{"compound": "ilmenite CdTiO3", "method": "LDA", "computed minimum vertical band gap [eV]": 2.988, "experiment": "CdTiO3 (R-3): band gap 3.98 eV (film, 125.07 nm, UV-Vis transmission)"}
{"compound": "FrAg2CuSe2", "space_group": "C2/m", "method": "DD-RSH-CAM", "computed minimum vertical band gap [eV]": 3.880}
{"compound": "Cd3GeS3Te", "space_group": "Amm2", "system": "-1.5% biaxial strain in the (001) plane", "method": "HSE06", "computed minimum vertical band gap [eV]": 2.071, "hole effective mass (harmonic mean over directions) [m_e]": 0.603, "total energy per atom referenced to zero strain [meV/atom]": 1.446, "average in-plane normal stress (+ tensile, − compressive) [GPa]": -0.785}
{"compound": "C6H16I2N2Pd", "space_group": "C2/c", "system": "at 4 GPa", "method": "HSE06", "computed minimum vertical band gap [eV]": 2.651, "hole effective mass (harmonic mean over directions) [m_e]": 1.380}
{"compound": "Ag2CdSiS2Se2", "space_group": "C2", "system": "+1.6% equibiaxial strain in (001)", "method": "r2SCANh", "computed minimum vertical band gap [eV]": 1.801, "median energy of optical excitations [eV]": 6.196}
{"compound": "COSe", "space_group": "R3m", "system": "+1.5% equibiaxial strain in (10-10)", "method": "HSE06+D3", "computed minimum vertical band gap [eV]": 5.523, "total energy per atom referenced to zero strain [meV/atom]": 0.152, "average in-plane normal stress (+ tensile, − compressive) [GPa]": 0.175}
{"compound": "C16H14IN3S2", "space_group": "P1", "system": "at 3 GPa", "method": "B1WC", "computed minimum vertical band gap [eV]": 3.625}
{"compound": "M-carbon (C)", "method": "HSE06", "computed minimum vertical band gap [eV]": 5.658, "experiment": "C (diamond, Fd-3m): smallest direct gap 7.3 eV"}